Calculated properties

| compound | symmetry | system | measured | method | remark | average volume per atom [Å³ per atom] |
|---|---|---|---|---|---|---|
| monoclinic hafnium vanadium oxide HfV₃O₈ | C2/m | - | - | PET-OMat-S (machine-learned potential) | - | 10.9 |
| trigonal NbSi₄C₅ | P3m1 | - | - | DFT (PBEsol) | - | 11.0 |
| orthorhombic In₅GaAsBi₅ | Pmm2 | - | - | PBE+D3 | - | 29.4 |
| orthorhombic scandium iron carbide Sc₃FeC₄ | Immm | - | volume = 11.16 Å³/atom (293 K, diffraction) | DFT (PBE) | - | 11.1 |
| trigonal SnGe₂Si₅ | P3m1 | external pressure of 4 GPa | - | r2SCAN meta-GGA | - | 21.3 |
| tetragonal indium cadmium oxide In₂CdO₄ | I4/mmm | external pressure of 4 GPa | In2CdO4 (Fd-3m) at ambient pressure: volume = 13.75 Å³/atom (diffraction) | SevenNet-0 (machine-learned potential) | - | 13.1 |
| orthorhombic hafnium zirconium oxide HfZr₃O₈ | Pmm2 | +0.8% biaxial strain parallel to (100) | - | DFT (PBE) | - | 11.6 |
| hexagonal silicon(IV) oxide (SiO₂) | P6₃22 | - | SiO2 (P3221): volume = 12.57 Å³/atom (diffraction) | SevenNet-0 (machine-learned potential) | - | 16.3 |
| rhombohedral Ge₂C₃ | R3̄m | - | - | r2SCAN meta-GGA | - | 10.9 |
| tetragonal Ru-Co-Pt-Al compound Ru₂Co₂PtAl₅ | P4mm | uniaxially strained by +2.4% along [001] | - | DFT (PBE) | - | 13.2 |
| orthorhombic calcium manganese germanide Ca₂Mn₃Ge₂ | Pmma | - | - | DFT (PBE) | - | 20.4 |
| hexagonal titanium diboride (TiB₂) | P6/mmm | external pressure of 16 GPa | TiB2 (P6/mmm) at ambient pressure: volume = 8.55 Å³/atom (diffraction) | DFT (PBE) | - | 8.1 |
| NbTaAl6 | P4/mmm | at 16 GPa | - | DFT (PBEsol) | - | 14.2 |
| orthorhombic VTi₃Si₂Ge₂ | Pmmm | - | - | r2SCAN meta-GGA | - | 14.8 |
| cubic Ag-Mg-Au-Sn compound AgMgAuSn | F4̄3m | external pressure of 1.5 GPa | - | r2SCAN meta-GGA | - | 18.9 |
| hexagonal niobium rhenium sulfide NbReS₄ | P6̄m2 | - | - | rev-vdW-DF2 | - | 18.3 |
| AgCu2Al3 | Fmm2 | +0.8% biaxial strain in the (001) plane | - | EAM (force field) | - | 15.9 |
| trigonal Ga₃LiNa₂S₃Se₃ | P31m | ordered P31m structure with 67% unlike-atom pairs | - | SevenNet-l3i5 (machine-learned potential) | - | 20.2 |
| rhombohedral lithium zirconium molybdenum oxide Li₂ZrMoO₆ | R3 | - | - | DFT (PBE) | - | 11.0 |
| rhombohedral ruthenium tantalum oxide RuTa₃O₈ | R3̄ | - | - | vdW-DF2 | - | 11.4 |
| cubic zirconium disulphide (ZrS₂) | Fm3̄m | - | - | SevenNet-l3i5 (machine-learned potential) | - | 20.9 |
| Sc2YAl2N5 | C2/m | - | - | PET-MAD-S 1.6+D3(BJ) (machine-learned potential) | - | 10.7 |
| trigonal indium aluminum nitride In₃AlN₄ | P3m1 | - | - | DFT (PBEsol) | - | 14.2 |
| hexagonal zirconium tungsten nitride ZrWN₂ | P6̄ | -3% biaxial strain parallel to (0001) | - | DFT (PBEsol) | - | 11.1 |
| alpha-iron disilicide | - | - | volume = 12.47 Å³/atom (diffraction) | DFT (PBE) | - | 12.5 |
| InGa2PAs2 | P3m1 | -1.2% uniaxial strain along [1-100] | - | DFT (PBE) | - | 24.5 |
| rhombohedral Ba₂OTe | R3̄m | -0.75% biaxial strain parallel to (112̄0) | unstrained Ba2OTe (P4/nmm): volume = 31.49 Å³/atom (200 K, diffraction) | SevenNet-0 (machine-learned potential) | - | 31.7 |
| tetragonal strontium hafnium titanium oxide Sr₂HfTiO₆ | P4/mmm | - | - | PET-OMAD-S (machine-learned potential) | doubtful: the cells may differ in a second way, such as a distortion that only some of them made, so their differences needn't come from the stated change | 12.8 |
| monoclinic Ni₂Co₂GeSi₃ | Pm | +1.6% biaxial strain parallel to (001) | - | WC | - | 12.3 |
| BaSrTi2O6 | P4/mmm | -3% uniaxial strain along [001] | - | PET-OMat-S (machine-learned potential) | - | 12.5 |
| pyrite-type NiS2 | Pa-3 | - | volume = 15.32 Å³/atom (295 K, diffraction) | DFT-LDA | - | 13.6 |
| w-boron nitride | P6₃mc | - | BN (F-43m): volume = 5.91 Å³/atom (diffraction) | PET-MAD-S 1.6+D3(BJ) (machine-learned potential) | - | 5.8 |